DFT-PBE gives NiTiSi4 in Amm2 (at 8 GPa) a longest Ni–neighbour distance in the first coordination sphere of 2.672 angstrom and a (V − V0)/V0 of -5.967 %.
DFT (LDA) gives delafossite CuScO2 in R-3m (remark: doubtful) a reciprocal of the direction-averaged inverse hole effective mass of 0.892 mₑ.
PBE+rVV10L gives PtFeMn2 in P4/mmm an enthalpy of formation of -0.08 eV/atom.
DFT-PBE gives W2NbTa in P2/m (-2% biaxial strain in the (001) plane) a calculated E_gap of 0.00 eV.
DFT-PBEsol gives L10 NiFe in P4/mmm a volume per atom of 10.8 Å^3/atom. As measured, it has a volume of 11.49 Å³/atom (diffraction).
MACE-MPA-0 (machine-learned potential) gives Ti2LuScO6 in P-3m1 a lowest Γ-point phonon frequency excluding acoustic modes (imaginary reported as negative) of 69.54 cm-1.
DFT-PBE predicts that Ti5C2N3 in I4/mmm (+3% uniaxial strain along [001], other dimensions held) has a DOS within ~0.2 eV of EF of 0.369 states/eV per atom, an energy relative to the unstrained structure of 13.38 meV per atom and a σ (uniaxial, tension positive) of 13.94 GPa.
rigid-ion Morse (force field) predicts that natisite-type lithium titanium silicate (+1.5% biaxial strain in the (001) plane, other dimensions held) (remark: doubtful: it relaxed to a cell whose proportions differ from the given one's by over 8%) has an energy relative to the unstrained structure of 5.562 meV per atom and a mean in-plane stress σ∥ (positive = tensile) of 5.876 GPa.
r2SCAN+rVV10 predicts that SnZrHf2Te8 in P2/m has a DOS within ~0.4 eV of EF of 0.284 states/eV per atom.
DFT-PBEsol gives GaHf2NbO8 in I-4 an enthalpy of formation of -2.97 eV/atom.
DFT-r2SCAN predicts that Sn2LaKO6 in P4/mmm has an electron effective mass m* of 0.24 mₑ.
rev-vdW-DF2 gives GeBi3SbTe7 in P3m1 (+3% biaxial strain in the (0001) plane) an out-of-plane strain ε⊥ for the (0001) orientation of -3.214 %.
HSE06@PBE gives In8GeSiO16 in P-1 (at 6 GPa) a calculated E_gap of 2.88 eV.
DFT-PBEsol gives W2Ti in I4/mmm a calculated E_gap of 0.00 eV.
DFT-PBE predicts that Lu3Mn2CoSn6 in Cmmm has an a-axis lattice constant of 5.867 angstrom, a lattice constant b of 19.50 angstrom and a c of 8.863 angstrom.
GW (G0W0 from PBEsol) predicts that ZrS2 in P-3m1 (-1.5% biaxial strain in the (0001) plane, other dimensions held) has a calculated E_gap of 1.28 eV. In experiments on unstrained ZrS2 (P-3m1), the band gap is 1.82 eV.